Rb2Na2HfTe4 in C222 by HISS (remark: doubtful) -> CBM effective mass 1.19 m0
Zr2Pd4ZnAl in P-3m1 by AM05 -> volume per atom 16.7 Å³/atom
KRb3Pd2H4 in Amm2, -2.4% [010] uniaxial strain by r2SCAN -> lowest Γ-point phonon frequency excluding acoustic modes (imaginary reported as negative) 39.15 cm-1
ilmenite-type manganese metagermanate by BLYP -> largest local magnetic moment (spin contribution) 4.465 μ_B; vs experiment: ordered moment = 4.6 μB (for Mn, at 4.2 K, by neutron diffraction, on a powder)
MgCu2SiSTe3 in Cm by HSE06 -> E_f -0.50 eV atom⁻¹
BaSrAuZn in R3m by HSE12+SOC -> volume per atom 38.1 Å³/atom
V3TaN in Pm-3m by HSE06 -> E_f -0.53 eV atom⁻¹
ZrNbCO in P4/mmm by MACE-MPA-0 (machine-learned potential) (remark: without LO-TO splitting) -> top zone-centre optical mode 464 cm-1
BaSnS3 in R-3c by PBEsol -> volume per atom 24.8 Å³/atom
NiAl5 in C2/m by PET-OMAD-S (machine-learned potential) -> bulk modulus B0 108 GPa
Mn2GeSe4 in I-42m by PBEsol+U -> largest local magnetic moment (spin contribution) 4.395 μ_B
tungsten diphosphide in Cmc21, applied [010]–[100] shear of +2.25% by PBEsol -> average DOS within approximately ±0.2 eV of the Fermi level 0.180 states/eV per atom, direction-averaged Drude plasma frequency 2.295 eV, directionally averaged resistivity–mean free path product 41.05 10⁻¹⁶ Ω m², strain energy per atom 3.103 meV/atom, shear stress 3.053 GPa
aluminum niobate in I-4m2, (001) biaxial strain, ε = +2% by PET-OMat-S (machine-learned potential) -> isotropic average of the lattice thermal conductivity tensor at room temperature 6.910 W m-1 K-1, κL perpendicular to c at room temperature 7.826 W m-1 K-1, κL along the c axis at room temperature 5.077 W m-1 K-1, average κL at room temperature (isotopically pure) 6.912 W m-1 K-1; vs experiment: unstrained AlNbO4 (C2/m): thermal conductivity = 2 W/(m K) (polycrystal, 90.6% dense, 298 K, laser flash with DSC heat capacity)
ScGaAlN3 in I4mm, -0.8% [001] uniaxial strain by PBEsol -> volume per atom 9.7 Å³/atom
V3TaRu2 in P4/mmm by r²SCAN+SOC -> volume per atom 14.1 Å³/atom
RuO2 in P42/mnm, -2.25% biaxial strain in the (001) plane by GFN1-xTB (tight binding) -> lowest Γ-point phonon frequency excluding acoustic modes (imaginary reported as negative) 153.2 cm-1
Na3TeF in Pm-3m, (001) biaxial strain, ε = -2.4% by PBEsol -> strain energy per atom 5.841 meV/atom, average in-plane stress (tensile positive) -1.914 GPa
V5Si in R-3m by SevenNet-0 (machine-learned potential) (remark: doubtful: the cells may differ in a second way, such as a distortion that only some of them made, so their differences needn't come from the stated change) -> lowest Γ-point phonon frequency excluding acoustic modes (imaginary reported as negative) 59.64 cm-1
Na2ZnO2 in R-3m, with the lattice vectors of Na2NiO2 by PBEsol -> lowest Γ-point phonon frequency excluding acoustic modes (imaginary reported as negative) 90.00 cm-1
Al3PAsSb in P3m1 by optPBE-vdW -> calculated Eg^dir 0.612 eV
ZnGa2GeN4 in I-42m by evGW0@PBEsol -> calculated Eg^dir 3.133 eV; vs experiment: ZnGa2GeN4 (alloy, P63mc): band gap = 3.02 eV
RbAlSi in P-6m2 by PBEsol -> elastic tensor component C13 4.62 GPa, elastic tensor component C33 45.90 GPa, elastic tensor component C44 12.13 GPa, ν (Hill average) 0.224, longitudinal acoustic velocity (polycrystalline average) 4.926 km/s, transverse acoustic velocity vT in polycrystalline form 2.937 km/s
Ge4O2SBr2 in C2/m by HISS -> calculated Eg^dir 2.049 eV
TaPd4 in I4/m by r2SCAN -> lowest Γ-point phonon frequency excluding acoustic modes (imaginary reported as negative) 112.2 cm-1